Computed values

Calculations on WReS4 [P-6m2] with rev-vdW-DF2 yield a volume of 17.8 Å^3/atom.
With PET-OMat-S (machine-learned potential), we obtain for Al5PAsSb3 [R3m] a volume of 26.9 Å^3/atom.
Calculations on NbW₂Mo₃ [C2/m, #12] ((001) in-plane biaxial strain of +1.6%) with LDA yield a volume of 15.8 Å^3/atom.
When WN2 (R-3m) is measured, the volume is 13.18 Å³/atom (diffraction). Calculations on WN2 [Fd-3m] with r2SCAN yield a volume of 25.8 Å^3/atom.
With PBEsol, we obtain for Ta₅W₅N₁₂ [P321, #150] a volume of 10.6 Å^3/atom.
With PBEsol, we obtain for Pd₃Au₂NiSn₂ [Pmm2, #25] a volume of 16.0 Å^3/atom.
As measured, unstrained SiC (F-43m) has a volume of 10.35 Å³/atom (diffraction). With vdW-DF-cx, we obtain for 3C-SiC (+1% uniaxial strain parallel to [110]) a volume of 10.6 Å^3/atom.
With MACE-MPA-0+D3(BJ) (machine-learned potential), we obtain for GaAl₃N₄ [P-4m2, #115] (P = 20 GPa) a volume of 9.8 Å^3/atom.
In the lab, unstrained ScB2 (P6/mmm) shows a volume of 10.08 Å³/atom (diffraction). Calculations on AlB2-type ScB₂ (-1% uniaxial strain parallel to [1-100]) with MACE-MPA-0 (machine-learned potential) yield a volume of 10.0 Å^3/atom.
With PET-OMAD-S (machine-learned potential), we obtain for Nb₃Mo₃PtAl [R3, #146] a volume of 16.0 Å^3/atom.
With PBEsol, we obtain for GeZrO₃ [Amm2, #38] a volume of 13.9 Å^3/atom.
Experiment gives InSb (F-43m) a volume of 33.98 Å³/atom (diffraction). With MACE-MPA-0 (machine-learned potential), we obtain for wurtzite InSb a volume of 36.1 Å^3/atom.
With PBE, we obtain for PbSnTe₂ [R-3m, #166] a volume of 34.2 Å^3/atom.
Calculations on NbVN2 [Pmm2] (+0.8% biaxial strain in the (001) plane) with r2SCAN yield a volume of 9.8 Å^3/atom.
Experimentally, WO3 (P21/c) has a volume of 13.24 Å³/atom (diffraction). With r2SCAN, we obtain for WO₃ [P-42₁m, #113] a volume of 14.0 Å^3/atom.
With PBEsol, we obtain for ScAlIn2N4 [P2/m] (+1% biaxial strain in the (001) plane) a volume of 11.4 Å^3/atom.
With PBE, we obtain for HfP [Fm-3m] a volume of 18.0 Å^3/atom.
In the lab, LaIr5 (P6/mmm) shows a volume of 17.63 Å³/atom (diffraction). Calculations on LaIr₅ [P6/mmm, #191] with SevenNet-0 (machine-learned potential) yield a volume of 18.2 Å^3/atom.
Calculations on WMoO₆ [Pm, #6] (-1.2% uniaxial strain parallel to [010]) with rVV10 yield a volume of 12.9 Å^3/atom.
In experiments on Mn3GaN (Pm-3m), the volume is 11.85 Å³/atom (diffraction). Calculations on Mn₃GaN [Pm-3m, #221] with rSCAN (remark: doubtful) yield a volume of 12.6 Å^3/atom.
Calculations on SnReSe₄ [P3m1, #156] (P = 1 GPa) with rev-vdW-DF2 yield a volume of 22.9 Å^3/atom.
Calculations on BaSrPt10 [P6/mmm] (-1% biaxial strain in the (0001) plane) with PET-MAD-S 1.6 (machine-learned potential) yield a volume of 18.7 Å^3/atom.
With PBE, we obtain for HgSiAsBi [R3m, #160] a volume of 30.1 Å^3/atom.
With PBE+U, we obtain for LiCu₂NiF₇ [C2/c, #15] a volume of 12.3 Å^3/atom.